Task: estimate the r2SCAN+D4 result for monoclinic EuK2GeSe5 in P2_1/c.
Answer: volume 28.7 Å3/atom
Experiment gives it a volume of 29.22 Å³/atom (167 K, diffraction).

Task: estimate the r2SCANh result for hexagonal ReB4 in P6_3/mmc.
Answer: volume 8.0 Å3/atom

Task: estimate the r2SCAN+D4 result for 1T-VCl2.
Answer: volume 21.5 Å3/atom

Q: What does RPBE give for ordered scheelite-type Mo2FeBi3O12?
A: The volume is 15.2 Å3/atom.

Task: estimate the HSE06+D3 result for β-pyrochlore Os2CsO6.
Answer: volume 14.3 Å3/atom

Task: estimate the PET-OMATPES (a learned potential that was trained on r2SCAN), at its own relaxed structure and not DFT's result for monoclinic TaCl5 in C2/m.
Answer: volume 28.6 Å3/atom
Experimentally, TaCl5 (C2/m) has a volume of 26.38 Å³/atom (193 K, diffraction).

Task: estimate the optB88-vdW result for Cs2TlAgBr6 in Fm-3m.
Answer: volume 34.8 Å3/atom

Q: What does DFT-PBE give for LaV2Al20 in Fd-3m?
A: The volume is 16.9 Å3/atom.
Experiment gives it a volume of 16.99 Å³/atom (293 K, diffraction).